{"formula": "In7P6As", "sg": "R3m", "xc": "PBEsol0", "theoretical smallest valence-to-conduction band gap at the same k-point [eV]": 1.574}
{"formula": "rhombohedral ScNaSe₂", "sg": "R3m, no. 160", "xc": "B3LYP", "theoretical smallest valence-to-conduction band gap at the same k-point [eV]": 3.280}
{"formula": "tetragonal ordered In₀.₅Ga₀.₅N", "sg": "P4̄m2, no. 115", "case": "at a pressure of 5 GPa", "xc": "r²SCAN", "theoretical smallest valence-to-conduction band gap at the same k-point [eV]": 0.764, "lab value": "In0.5Ga0.5N (alloy, wurtzite, P63mc): band gap 1.75 eV (film, 295 K, optical absorption)"}
{"formula": "cubic Ba₂ScAuO₆", "sg": "Fm3̄m, no. 225", "xc": "HSE06", "theoretical smallest valence-to-conduction band gap at the same k-point [eV]": 2.938}
{"formula": "orthorhombic ordered Hg₀.₅Mg₀.₅Se", "sg": "Pmc2₁, no. 26", "xc": "HSE06", "theoretical smallest valence-to-conduction band gap at the same k-point [eV]": 1.598}
{"formula": "rhombohedral LuAgSeTe", "sg": "R3̄m, no. 166", "xc": "HSE06", "theoretical smallest valence-to-conduction band gap at the same k-point [eV]": 2.408, "direction-averaged hole mass mh (harmonic mean) [m_e]": 0.695}
{"formula": "chalcopyrite AgInSe2", "sg": "I-42d", "case": "+1.5% biaxial strain in the (110) plane, other dimensions held", "xc": "r2SCANh", "theoretical smallest valence-to-conduction band gap at the same k-point [eV]": 0.958, "elastic strain energy [meV per atom]": 4.346, "average in-plane stress (σxx + σyy)/2 (tensile > 0) [GPa]": 1.609, "lab value": "unstrained AgInSe2 (I-42d): band gap 1.19 eV (optical transmission edge)"}
{"formula": "monoclinic K₂Li₄LaAcAs₄", "sg": "C2/m, no. 12", "xc": "HSE06", "theoretical smallest valence-to-conduction band gap at the same k-point [eV]": 1.506}
{"formula": "tetragonal K₂ZrBr₅I", "sg": "I4mm, no. 107", "xc": "GW (G0W0@PBE)", "theoretical smallest valence-to-conduction band gap at the same k-point [eV]": 4.533}
{"formula": "InAl3BP5", "sg": "R3m", "case": "on the lattice of InAl3BAs5", "xc": "HSE12", "theoretical smallest valence-to-conduction band gap at the same k-point [eV]": 1.178}
{"formula": "CuPt-ordered InAlP2", "sg": "R3m", "case": "+2% uniaxial strain along [0001]", "xc": "HSE06", "theoretical smallest valence-to-conduction band gap at the same k-point [eV]": 2.229, "lab value": "Al0.5In0.5P (alloy, F-43m): smallest direct gap 2.61 eV (film, 6e+17 carriers per cm³, p-type cladding layer in laser structure, photoreflectance)"}
{"formula": "In2Al2PAs3", "sg": "P3m1", "xc": "HSE06", "theoretical smallest valence-to-conduction band gap at the same k-point [eV]": 1.266}
{"formula": "rhombohedral ordered Ga₀.₄Al₀.₆N", "sg": "R3m, no. 160", "case": "at a pressure of 2 GPa", "xc": "GGA-PBEsol", "theoretical smallest valence-to-conduction band gap at the same k-point [eV]": 2.895, "lab value": "Ga0.4Al0.6N (alloy, wurtzite, P63mc): band gap 4.72 eV (film, 295 K, optical transmission)"}
{"formula": "orthorhombic Ca₂MgPAs", "sg": "Cmc2₁, no. 36", "case": "+0.8% (010) biaxial strain", "xc": "mTASK", "theoretical smallest valence-to-conduction band gap at the same k-point [eV]": 2.832}
{"formula": "rhombohedral H₄GeNCl₃", "sg": "R3, no. 146", "case": "at a pressure of 0.5 GPa", "xc": "HSE06+D3", "theoretical smallest valence-to-conduction band gap at the same k-point [eV]": 3.289}
{"formula": "orthorhombic In₂STe₂", "sg": "Imm2, no. 44", "xc": "DD-r2SCANH", "theoretical smallest valence-to-conduction band gap at the same k-point [eV]": 2.031}
{"formula": "rhombohedral SrPbF₆", "sg": "R3̄, no. 148", "xc": "MN12-SX", "theoretical smallest valence-to-conduction band gap at the same k-point [eV]": 5.499}
{"formula": "trigonal ordered In₀.₁₂₅Al₀.₈₇₅N", "sg": "P3m1, no. 156", "xc": "HISS+SOC", "theoretical smallest valence-to-conduction band gap at the same k-point [eV]": 3.301}
{"formula": "rhombohedral RbAu₃Si", "sg": "R3m, no. 160", "xc": "HSE06", "theoretical smallest valence-to-conduction band gap at the same k-point [eV]": 0.304}
{"formula": "trigonal LiInAs", "sg": "P3̄m1, no. 164", "case": "at the lattice parameters of LiInP", "xc": "HSE06", "theoretical smallest valence-to-conduction band gap at the same k-point [eV]": 1.135}
{"formula": "cubic ordered Sc₀.₇₅Al₀.₂₅N", "sg": "Pm3̄m, no. 221", "xc": "LC-ωPBE", "theoretical smallest valence-to-conduction band gap at the same k-point [eV]": 6.325}
{"formula": "monoclinic MgCd₃STe₃", "sg": "Pm, no. 6", "xc": "HSEsol", "theoretical smallest valence-to-conduction band gap at the same k-point [eV]": 1.216}
{"formula": "orthorhombic GaAlB₂N₄", "sg": "Amm2, no. 38", "xc": "HSE06", "theoretical smallest valence-to-conduction band gap at the same k-point [eV]": 4.481}
{"formula": "trigonal P₂Se₃", "sg": "P3̄m1, no. 164", "xc": "HSE12s", "theoretical smallest valence-to-conduction band gap at the same k-point [eV]": 0.746}
{"formula": "tetragonal ordered Mg₀.₅Cd₀.₅O", "sg": "I4̄2d, no. 122", "case": "at a pressure of 12 GPa", "xc": "HSE06", "theoretical smallest valence-to-conduction band gap at the same k-point [eV]": 2.974}
{"formula": "CuPt-ordered InGaP2", "sg": "R3m", "xc": "r²SCAN", "theoretical smallest valence-to-conduction band gap at the same k-point [eV]": 1.079, "lab value": "band gap 1.85 eV (CuPt-ordered, 298 K, ordered alloy, smallest gap observed)"}
{"formula": "cubic ZnTe", "sg": "F4̄3m, no. 216", "case": "-0.5% (001) biaxial strain", "xc": "DD-RSH-CAM", "theoretical smallest valence-to-conduction band gap at the same k-point [eV]": 2.615, "lab value": "unstrained ZnTe (F-43m): band gap 2.39 eV (2 K)"}
{"formula": "monoclinic BaSrScNbO₆", "sg": "Cm, no. 8", "case": "-0.5% (001) biaxial strain", "xc": "GW (G0W0@HSE06)", "theoretical smallest valence-to-conduction band gap at the same k-point [eV]": 4.984}
{"formula": "trigonal AgSnGaF₆", "sg": "P3, no. 143", "xc": "ωB97X", "theoretical smallest valence-to-conduction band gap at the same k-point [eV]": 10.06}
{"formula": "trigonal ordered Cd₀.₁₂₅Mg₀.₈₇₅O", "sg": "P3m1, no. 156", "xc": "r²SCAN", "theoretical smallest valence-to-conduction band gap at the same k-point [eV]": 3.280}
{"formula": "hexagonal In₂CN₂O₂", "sg": "P6₃/mmc, no. 194", "xc": "DD-RSH-CAM", "theoretical smallest valence-to-conduction band gap at the same k-point [eV]": 4.229}
{"formula": "tetragonal MgSe", "sg": "P4/nmm, no. 129", "xc": "M05-2X", "theoretical smallest valence-to-conduction band gap at the same k-point [eV]": 5.411, "lab value": "MgSe (zinc blende, F-43m): band gap 4.05 eV (300 K)"}